Q: What does MACE-MPA-0 (machine-learned potential) give for monoclinic In<sub>3</sub>YO<sub>6</sub> (space group Pc)?
A: The mean atomic volume is 13.2 A^3/atom.

Task: estimate the DFT (PBEsol) result for ZrNb2CN2 (space group C2/m).
Answer: electronic DOS in a window of about ±0.4 eV centered on the Fermi energy 0.400 states/eV per atom

Experimentally, bulk GaTa4Se8 (cubic lacunar spinel, F-43m) has a band gap of 0.12 eV (300 K, optical conductivity).
Q: What does r2SCAN meta-GGA give for the (001) surface of GaTa4Se8 (space group F-43m) (10.3 Å film)?
A: The calculated electronic band gap is 0.00 eV.

Task: estimate the vdW-DF2 result for neutral interstitial Si in rhombohedral ordered Si<sub>0.3</sub>Ge<sub>0.7</sub> (space group R3m) (Si-rich environment, 40 atoms per supercell) (remark: doubtful: it includes the strain energy of another functional's geometry).
Answer: E<sub>form</sub> 5.09 eV

Q: What does PBE+D3(BJ) give for Zn substituting for In (site 3 of 4) in In4Se3S (space group P3m1) (1 in 16) (remark: doubtful: the moment doesn't fit the electron count, so bands are partly filled on this k-mesh)?
A: The total spin moment m<sub>s</sub> of the cell is 0.555 μB and the maximum site-projected spin moment is 0.030 μB.

Task: estimate the PBE+D3(BJ) result for orthorhombic WMo<sub>2</sub>NbSe<sub>8</sub> (space group Pmm2).
Answer: mean atomic volume 20.0 A^3/atom

Q: What does DFT (PBEsol) give for a (010) slab of monoclinic HfAgRbTe<sub>3</sub> (space group P2<sub>1</sub>/m) (8.3 Å thick film)?
A: The calculated electronic band gap is 1.14 eV.

Q: What does HSE06 hybrid DFT give for a (11-20) slab of rhombohedral BiNaSeTe (space group R3m) (6.5 Å thick film)?
A: The VBM depth below vacuum is 5.08 eV.

Experimentally, Zn0.5Mg0.5Ga2O4 (alloy, spinel, Fd-3m) has a band gap of 4.75 eV (single crystal).
Q: What does HSE06@PBE give for MgZnGa4O8 (space group F-43m)?
A: The calculated widest DOS gap near the Fermi level E<sub>F</sub> is 4.294 eV and the calculated energy separation between the highest filled and lowest empty states is 4.294 eV.

Q: What does DFT (PBEsol) give for the (10-10) surface of alpha-Ti (space group P63/mmc) (20.1 Å film)?
A: The mean NN distance is 2.822 Å, the z<sub>max</sub> − z<sub>min</sub> of the slab's atomic positions is 18.29 Å and the shortest nearest-neighbor distance is 2.799 Å.

Q: What does HSE06@PBE give for a (110) surface slab of InSb (film thickness ~9 Å)?
A: The calculated electronic band gap is 1.22 eV.

Task: estimate the PET-MAD-S 1.6 (machine-learned potential) result for monoclinic ordered In<sub>0.5</sub>Ga<sub>0.25</sub>Sc<sub>0.125</sub>Al<sub>0.125</sub>N (space group C2).
Answer: mean atomic volume 13.6 A^3/atom

Q: What does DFT-LDA give for a Ge dopant on an Al site in tetragonal ordered AlP<sub>0.5</sub>Sb<sub>0.5</sub> (space group P-4m2) (1-in-16 replacement) (remark: doubtful)?
A: The total spin moment m<sub>s</sub> of the cell is 0.132 μB and the maximum site-projected spin moment is 0.020 μB.

In the lab, SiC (4H, P63mc) shows an electron affinity of 3.6 eV.
Task: estimate the r2SCAN meta-GGA result for a (100) slab of monoclinic SiC (space group C2/m) (10.0 Å thick film).
Answer: conduction band minimum below the vacuum level 3.38 eV

As measured, GeTe (Fm-3m) has a volume of 26.81 Å³/atom (diffraction).
Q: What does DFT (PBEsol) give for cubic GeTe?
A: The mean atomic volume is 25.6 A^3/atom.

In experiments on the (110) surface of GaAs (F-43m), the surface energy is 0.76 J/m² (single crystal, (110) face, double cantilever beam).
Task: estimate the DFT (PBEsol) result for a (110) slab of zinc blende GaAs (space group F-43m) (10.1 Å thick film).
Answer: surface energy γ 0.70 J/m^2